Simulation summary

Formula & Symmetry & Case & experiment & Method & Result \\
\hline
LaNbS$_4$ & Cm & at 1 GPa & - & PBE+D3(BJ) & lattice parameter a 11.30 Å; length of lattice vector b 3.582 Å; unit cell dimension c 6.701 Å; D$_{calc}$ 4.553 g/cc; average nearest-neighbor distance ⟨d$_{NN}$⟩ 2.493 Å; minimum first-shell distance around Nb 2.382 Å \\
LiVC$_2$O$_6$ & R32 & - & - & DFT (PBE) & lattice parameter a 4.645 Å; unit cell dimension c 16.17 Å; D$_{calc}$ 2.933 g/cc; average nearest-neighbor distance ⟨d$_{NN}$⟩ 1.470 Å \\
Ba$_2$GdSbO$_6$ double perovskite & - & - & a = 8.475 Å (295 K, powder X-ray Rietveld refinement) & PBE+U & lattice parameter a 8.570 Å \\
Sn$_2$P & I4$_1$/amd & +0.75% biaxial strain in the (001) plane & - & DFT (PBEsol) & lattice parameter a 5.524 Å; unit cell dimension c 9.045 Å; D$_{calc}$ 6.460 g/cc; average nearest-neighbor distance ⟨d$_{NN}$⟩ 2.739 Å; minimum first-shell distance around Sn 2.739 Å; d$_{max}$ from Sn to its first coordination shell 3.055 Å \\
Y$_2$Sc$_3$Al$_2$N$_7$ & R3m & - & - & DFT (PBEsol) & lattice parameter a 3.171 Å; unit cell dimension c 54.25 Å; D$_{calc}$ 4.900 g/cc; average nearest-neighbor distance ⟨d$_{NN}$⟩ 2.219 Å \\
Pb$_2$Si$_3$C$_3$Sn$_2$ & R3m & - & - & rev-vdW-DF2 & lattice parameter a 3.246 Å; unit cell dimension c 60.03 Å; D$_{calc}$ 7.020 g/cc; average nearest-neighbor distance ⟨d$_{NN}$⟩ 2.273 Å \\
Rb2FCl & Pma2 & -1.5% uniaxial strain along [100] & - & DFT (PBE) & lattice parameter a 6.206 Å; length of lattice vector b 6.450 Å; unit cell dimension c 6.554 Å; D$_{calc}$ 2.853 g/cc; average nearest-neighbor distance ⟨d$_{NN}$⟩ 2.843 Å; minimum first-shell distance around Cl 3.124 Å \\
potassium telluride & Fm$\bar{3}$m & at 1 GPa & K2Te (antifluorite, Fm-3m) at ambient pressure: a = 8.168 Å; K2Te (fluorite, Fm-3m) at ambient pressure: density = 2.51 g/cm³ (X-ray) & r2SCAN meta-GGA & lattice parameter a 8.021 Å; D$_{calc}$ 2.649 g/cc; average nearest-neighbor distance ⟨d$_{NN}$⟩ 3.473 Å; minimum first-shell distance around Te 3.473 Å; d$_{max}$ from Te to its first coordination shell 3.473 Å; ΔV/V -5.925 % \\
ordered Ga$_{0.5}$Al$_{0.5}$BN$_2$ & Pm & - & - & DFT (PBE) & lattice parameter a 4.758 Å; length of lattice vector b 2.886 Å; unit cell dimension c 4.989 Å; D$_{calc}$ 4.227 g/cc; average nearest-neighbor distance ⟨d$_{NN}$⟩ 1.653 Å; ∠(a, c) of the conventional cell 90.07 degrees \\
beryllium sulfate & I$\bar{4}$ & - & a = 4.49, c = 6.9 Å (diffraction), density = 2.443 g/cm³ (tetragonal, 298 K) & DFT (PBEsol) & lattice parameter a 4.534 Å; unit cell dimension c 6.923 Å; D$_{calc}$ 2.452 g/cc; average nearest-neighbor distance ⟨d$_{NN}$⟩ 1.501 Å \\
TiTa$_3$NbC$_5$ & R3m & -1% uniaxial strain along [0001] & - & DFT (PBEsol) & lattice parameter a 3.134 Å; unit cell dimension c 37.84 Å; D$_{calc}$ 11.51 g/cc; average nearest-neighbor distance ⟨d$_{NN}$⟩ 2.199 Å; minimum first-shell distance around Nb 2.219 Å; d$_{max}$ from Nb to its first coordination shell 2.226 Å \\
ordered Ge$_{1.5}$Sn$_{1.5}$N$_4$ & P$\bar{6}$ & - & - & DFT (PBE) & lattice parameter a 8.512 Å; unit cell dimension c 3.278 Å; D$_{calc}$ 5.539 g/cc; average nearest-neighbor distance ⟨d$_{NN}$⟩ 1.914 Å; minimum first-shell distance around Ge 1.851 Å; d$_{max}$ from Ge to its first coordination shell 1.911 Å \\
wurtzite boron phosphide & - & +1% biaxial strain in the (0001) plane & unstrained BP (cubic, F-43m): density = 2.97 g/cm³ & r2SCAN meta-GGA & lattice parameter a 3.220 Å; unit cell dimension c 5.286 Å; D$_{calc}$ 2.924 g/cc; average nearest-neighbor distance ⟨d$_{NN}$⟩ 1.973 Å; minimum first-shell distance around P 1.973 Å; d$_{max}$ from P to its first coordination shell 1.982 Å \\
AgSbPCl & Amm2 & at 4.5 GPa & - & PBE+D3(BJ) & lattice parameter a 3.910 Å; length of lattice vector b 3.726 Å; unit cell dimension c 21.86 Å; D$_{calc}$ 6.176 g/cc; average nearest-neighbor distance ⟨d$_{NN}$⟩ 2.572 Å; minimum first-shell distance around Sb 2.616 Å \\
SnGeSSe & - & sheet, -1% uniaxial strain along a shortest lattice vector & - & DFT (PBEsol) & lattice parameter a 3.917 Å; length of lattice vector b 4.205 Å; average nearest-neighbor distance ⟨d$_{NN}$⟩ 2.524 Å; z$_{max}$ − z$_{min}$ of the atomic positions 8.097 Å; minimum first-shell distance around Ge 2.394 Å; d$_{max}$ from Ge to its first coordination shell 2.631 Å \\
Ba$_3$ZrTi$_2$O$_9$ & Cmm2 & at 2.5 GPa & - & DFT (PBEsol) & lattice parameter a 5.674 Å; length of lattice vector b 17.03 Å; unit cell dimension c 4.122 Å; D$_{calc}$ 6.195 g/cc; average nearest-neighbor distance ⟨d$_{NN}$⟩ 2.105 Å; minimum first-shell distance around Ba 2.761 Å \\
TiSi$_4$C$_5$ & R3m & - & - & DFT (PBE) & lattice parameter a 3.130 Å; unit cell dimension c 38.95 Å; D$_{calc}$ 3.320 g/cc; average nearest-neighbor distance ⟨d$_{NN}$⟩ 1.911 Å \\
bismuth antimonate & P$\bar{4}$m2 & - & - & DFT (PBE) & lattice parameter a 3.681 Å; unit cell dimension c 5.888 Å; D$_{calc}$ 8.216 g/cc; average nearest-neighbor distance ⟨d$_{NN}$⟩ 2.172 Å; minimum first-shell distance around Sb 2.068 Å; d$_{max}$ from Sb to its first coordination shell 2.068 Å \\
Sr$_3$TiRuO$_7$ & I4mm & - & - & DFT (PBEsol) & lattice parameter a 3.869 Å; unit cell dimension c 20.38 Å; D$_{calc}$ 5.703 g/cc; average nearest-neighbor distance ⟨d$_{NN}$⟩ 2.096 Å; minimum first-shell distance around O 1.934 Å; d$_{max}$ from O to its first coordination shell 2.031 Å \\
δ-niobium nitride & - & - & a = 4.41 Å (NaCl type (B1)), density = 8.47 g/cm³ (fcc) & DFT-LDA & lattice parameter a 4.357 Å; D$_{calc}$ 8.585 g/cc; average nearest-neighbor distance ⟨d$_{NN}$⟩ 2.179 Å \\
Li3EuAl8 & Cmmm & - & - & PBE+U & lattice parameter a 4.534 Å; length of lattice vector b 7.766 Å; unit cell dimension c 13.43 Å \\
ordered In$_{0.75}$Ga$_{0.25}$Se & P3m1 & - & - & PBE+D3(BJ) & lattice parameter a 3.963 Å; unit cell dimension c 16.59 Å; D$_{calc}$ 5.372 g/cc; average nearest-neighbor distance ⟨d$_{NN}$⟩ 2.616 Å; minimum first-shell distance around In 2.627 Å; d$_{max}$ from In to its first coordination shell 2.789 Å \\
titanite (calcium titanium silicate) & C2/c & +1.5% biaxial strain in the (100) plane & unstrained CaTiSiO5 (sphene, C2/c): density = 3.523 g/cm³ (298 K, X-ray diffraction) & DFT (PBEsol) & lattice parameter a 6.565 Å; length of lattice vector b 8.832 Å; unit cell dimension c 7.158 Å; D$_{calc}$ 3.444 g/cc; average nearest-neighbor distance ⟨d$_{NN}$⟩ 1.793 Å; minimum first-shell distance around O 1.653 Å \\
CsCl-type ruthenium monosilicide & - & - & a = 2.9 Å (α, CsCl type), density = 8.5 g/cm³ (β, B2) & DFT (PBEsol) & lattice parameter a 2.915 Å; D$_{calc}$ 8.663 g/cc; average nearest-neighbor distance ⟨d$_{NN}$⟩ 2.524 Å; minimum first-shell distance around Si 2.524 Å; d$_{max}$ from Si to its first coordination shell 2.524 Å \\